Task: estimate the GGA-PBEsol result for EuGeN2 (space group #156).
Answer: atomic volume 15.4 Å3/atom

Task: estimate the PET-OMAD-S+D3(BJ) (machine-learned potential) result for epsilon-InSe (space group P-6m2) (+1.5% biaxial strain in the (0001) plane).
Answer: lowest optical-branch frequency at the BZ center (negative for an imaginary mode) 24.04 1/cm

Task: estimate the GGA-PBE result for Pb2ZrTiO6 (space group #25) (biaxial ε_∥ = -2.25%, (001) plane).
Answer: atomic volume 14.7 Å3/atom

Q: What does rigid-ion Morse (force field) give for hexagonal GeO2?
A: The bulk modulus K is 10 GPa.
In the lab, it shows a bulk modulus of 39.2 GPa (single crystal, high-pressure single-crystal X-ray diffraction).